At the r2SCAN0 level, Ge₃SiO₈ in Cmmm shows a volume of 8.7 Å³ per atom.
According to r²SCAN, TiHf₂B₄N in R-3m has a resistivity at 300 K of a square wire 8 nm wide in r2SCAN of 29.5 μΩ cm.
At the GGA-PBEsol level, Zr₃B₄Se in P-6m2 shows an energy of formation of -1.14 eV per atom.
At the GGA-PBEsol level, Sc2PdAg in Fm-3m shows a net moment of 0.00 μB per atom.
Measurements on NiYSb (F-43m) find a volume of 20.96 Å³/atom (diffraction). According to r²SCAN, NiYSb in F-43m has a volume of 21.1 Å³ per atom.
At the r2SCAN, from the Fermi surface level, Fe9Ga2Ge3Te8 in P-6m2 shows a mean plasma frequency of 2.57 eV.
According to r²SCAN, kyanite (Al2SiO5) in P-1 has a lattice thermal conductivity along a at 600 K by the Boltzmann equation in r2SCAN of 11.11 W/(m K), a lattice thermal conductivity along b at 600 K by the Boltzmann equation in r2SCAN of 9.86 W/(m K), a lattice thermal conductivity along c at 600 K by the Boltzmann equation in r2SCAN of 11.11 W/(m K), a free path beyond which half of the heat is carried at 600 K by the Boltzmann equation in r2SCAN of 33.0 nm, a mean lattice thermal conductivity with one isotope of each element at 600 K by the Boltzmann equation in r2SCAN of 10.67 W/(m K) and a share of the heat-carrying phonons' scattering that is by four-phonon collisions at 600 K by the Boltzmann equation in r2SCAN of 4.5 %.
At the r²SCAN level, SrCaCo2N2 in P4/mmm shows a shear modulus of 55 GPa and a Young's modulus of 137 GPa.
At the r²SCAN level, InAuNb₉ in I4mm shows a density of 9.46 g/cm³, an energy above competing phases of 57 meV/atom, a cohesive energy of 5.82 eV/atom and a states at Fermi level of 0.84 per eV per atom.
According to HSE, Na3Ba2NbP4 in Cmc21 has a volume of 28.4 Å³ per atom.
At the phonons at Γ and the response to a field (r2SCAN+rVV10) level, Nb₃LaS₆ in P6₃22 (temperature: 900, carriers: holes, doping: 19) shows a static permittivity, as AMSET was given it of 14.7 and a polar phonon's effective energy of 22 meV.
According to r2SCAN, quasi-harmonic to first order, NiP (nickel monophosphide) in Fm-3m has a mean linear thermal expansion at 300 K by r2SCAN of 6.1 10⁻⁶/K, a mean linear thermal expansion from 300 to 1000 K by r2SCAN of 7.3 10⁻⁶/K, a mean Grüneisen parameter at 300 K by r2SCAN of 0.47 and a thermal pressure coefficient at 300 K by r2SCAN of 1.08 MPa/K.
At the revTPSS level, Os₃RuLa₂ in R-3m shows an energy of formation of 0.02 eV per atom.
According to r²SCAN, MgLaIO₆ in P312 (temperature: 300) has a lattice thermal conductivity in its best direction at 300 K by the Boltzmann equation in r2SCAN of 6.39 W/(m K), a mean lattice thermal conductivity with one isotope of each element at 300 K by the Boltzmann equation in r2SCAN of 6.36 W/(m K), a share of the heat-carrying phonons' scattering that is by four-phonon collisions at 300 K by the Boltzmann equation in r2SCAN of 3.8 %, a free path beyond which half of the heat is carried at 300 K by the Boltzmann equation in r2SCAN of 29.8 nm, a lattice thermal conductivity along a at 300 K by the Boltzmann equation in r2SCAN of 6.39 W/(m K) and a lattice thermal conductivity along b at 300 K by the Boltzmann equation in r2SCAN of 6.39 W/(m K).
At the r²SCAN level, the (211) surface of FeIr8 in I4/mmm shows a surface energy of 2.78 J/m².
According to r2SCAN+U, CuBaTlO₂ in Pnma has a shear modulus of 9 GPa and a Young's modulus of 25 GPa.